Y2Au [Pnma]
functional: DFT (r2SCAN)
cell volume per atom: 26.4 Å^3/atom
measured: volume = 26.05 Å³/atom (293 K, diffraction)

PdRhRu12 [P2/m]
functional: DFT (r2SCAN)
heat of formation: 0.12 eV per atom